First-principles data

Formula  Symmetry  Case  Theory  Theoretical band gap [eV]  lab value
Au$_3$In$_4$Sn$_2$ (100)  I$\bar{4}$m2, #119  4.6 Å slab  HSEsol  0.00  -
In$_4$Al$_2$P$_2$SbAs$_3$  Pm, #6  -  GGA-PBEsol  0.00  -
W$_4$B$_3$  -  (010)-oriented film, about 8 Å thick, with chromium in place of the outermost tungsten  HSE  0.00  -
ordered W$_{0.5}$Mo$_{0.5}$SSe  C2/m, #12  isolated sheet, 3 ML  HSE06+D3  1.66  W0.5Mo0.5SSe (alloy, P63/mmc): optical gap = 1.74 eV (nanostructure, UV-Vis absorbance)
Fe$_3$Pt (0001)  P6$_3$/mmc, #194  10.6 Å slab  HSE  0.00  -
BaSr2Sc2O6  I4/mmm  (101) surface, 12.0 Å film  HSEsol  3.90  -
Ti3C2N  Immm  (010) surface, 4.3 Å film  HSE  0.00  -
NbMoRuC (11$\bar{2}$0)  P$\bar{6}$m2, #187  6.0 Å slab  r²SCAN  0.00  -
ordered Hf$_{0.75}$Ti$_{0.25}$Se$_2$  P1, #1  -  sX-LDA  0.88  -
YVGe (001)  P4/nmm, #129  7.6 Å slab  GGA-PBEsol  0.00  -
Rb$_3$O$_4$F  I4/mmm, #139  -  HSE12s  0.00  -
MgCu$_2$SiSe$_3$Te (010)  Cm, #8  16.3 Å slab  PBEsol+U  1.58  -
LuNiAl2  Cmcm  (001) surface, 10.2 Å film  HSE  0.00  -
Pd$_3$Cu (0001)  P6$_3$/mmc, #194  6.7 Å slab  PBEsol+SOC  0.00  -
Y$_4$Ga$_2$N (001)  I4/mmm, #139  7.4 Å slab  r²SCAN  0.00  -
BaScAuS3  P21/m  (010) surface, 3.9 Å film  r²SCAN  2.93  -